GGA-PBE gives Ag2TaNbO6 [C2] a calculated bandgap of 1.5 eV.

Measurements on unstrained SrTiO3 (cubic perovskite, Pm-3m) find a highest zone-centre phonon of 544 cm⁻¹ (single crystal, 300 K, infrared ellipsometry). GGA-PBEsol predicts that cubic SrTiO3 [Pm-3m] (+1.6% biaxial strain in the (110) plane) (remark: without LO-TO splitting) has a top zone-centre optical mode of 527 cm⁻¹.

AM05 predicts that Ga2AsN3 [R3] has an electronic DOS in a window of about ±0.4 eV centered on the Fermi energy of 0.149 states/eV per atom.

GGA-PBEsol gives Si$_{2}$C [P3m1] (at 6 GPa) a cell length a of 3.011 Å, a lattice parameter c of 18.49 Å, a ρ of 3.119 g/cm3, an average nearest-neighbor distance of 1.962 Å, a min. Si–1NN distance of 1.851 Å and a distance from silicon to the furthest atom in its first coordination sphere of 2.496 Å.

GGA-PBEsol gives Zr$_{2}$Hf$_{2}$C$_{3}$N [R-3m] (+1% biaxial strain parallel to (0001), zero out-of-plane strain) an electronic DOS in a window of about ±0.2 eV centered on the Fermi energy of 0.155 states/eV per atom, a strain energy E$_{s}$ of 4.504 meV atom⁻¹ and a mean in-plane normal stress in the tension-positive convention of 5.951 GPa.

PET-MAD-S 1.6 (machine-learned potential) predicts that CdZn2O3 [Imm2] (+3% biaxial strain in the (001) plane) has an atomic volume of 13 Å³ per atom.

GW (G0W0 from PBE) predicts that Al4Se3S [P3m1] has a calculated bandgap of 2.1 eV.

In the lab, WS2 (R3m) shows a smallest direct gap of 2.06 eV (3R, 77 K, A exciton transition energy, exciton binding not added). r2SCAN+rVV10 predicts that 3R-WS2 [R3m] has a calculated E$_{g}$ (direct) of 1.976 eV.

GGA-PBEsol predicts that Co$_{2}$Fe [P-6m2] (at 12 GPa) (remark: doubtful) has a calculated bandgap of 0.0 eV.

GGA-PBEsol predicts that MoTiN$_{2}$ [P-6m2] has an atomic volume of 11 Å³ per atom.

GGA-PBEsol predicts that ZrP2S6 [Fdd2] (+2.4% biaxial strain in the (100) plane) has a hole effective mass (harmonic mean over directions) of 1.444 m_0, a strain energy E$_{s}$ of 3.506 meV atom⁻¹ and a mean in-plane normal stress in the tension-positive convention of 0.907 GPa.

r2SCAN+rVV10 gives Pb2SnZr3O9 [P-3m1] (on the lattice of Pb2SnTi3O9) a m$_{e}$* of 0.25 m_0.